DFT results

DFT (r2SCAN) gives Al₃Sb₂As (Cmcm) (-1.2% [001] uniaxial strain) a volume per atom of 21.5 Å3/atom.

BEEF-vdW gives UAuSb2 (P4/nmm) (remark: not the ground state) a density of states within about 0.2 eV of the Fermi energy of 1.499 states/eV per atom, a spin polarization near the Fermi level of 85.63 % and a largest local magnetic moment (spin contribution) of 2.481 Bohr magnetons.

DFT-PBEsol gives Fe₄Pt₃Ni (Pmmm) a lowest optical phonon frequency at Γ (imaginary shown as negative) of 88.16 1/cm.

HSE12 predicts that Ni2CuSe6 (C2/m) (+2% uniaxial strain along [010]) has a density of states within about 0.2 eV of the Fermi energy of 0.406 states/eV per atom.

hybrid DFT (HSE06) gives PbFCl-type NdSF a largest local magnetic moment (spin contribution) of 2.839 Bohr magnetons and a median of the energy distribution of optical transitions of 7.376 eV.

PET-OMat-S (machine-learned potential) predicts that Y₃Rh₂NiIn₃ (P-62m) has a B_0 of 87 GPa.

PBEsol+DMFT predicts that AlRuNi2C (P4/mmm) has a largest screened d-shell local moment in the paramagnetic phase of 0.111 Bohr magnetons, a largest equal-time local magnetic moment of any d shell of 1.487 Bohr magnetons and a m*/m_band of 1.217.

r2SCAN+D3(BJ) predicts that C₆H₈O₂ (C2/c) (remark: doubtful: two programs disagree under rVV10) has a cell parameter along the b axis of 3.807 angstrom and a lattice constant c of 15.38 angstrom. Experimentally, it has a = 20.01, b = 4.02, c = 15.82 Å (X-ray rotation and precession photographs, on the paper's own axes).

DFT (r2SCAN) predicts that Al₅GaN₅As (P1) ((001)-plane biaxial strain: -2.4%) has a volume per atom of 11.8 Å3/atom.

HISS predicts that C16H6F4N2O2 (P21/c) (remark: doubtful) has a hole effective mass (harmonic mean over directions) of 5.980 m₀.

LDA (VWN) gives eta-AuSn₄ (Ccce) a density of states within about 0.2 eV of the Fermi energy of 0.453 states/eV per atom.

HSE06+D3 gives ordered Zr₀.₇₅Ti₀.₂₅S₂ (R-3m) (under 1 GPa) a calculated bandgap energy of 1.22 eV.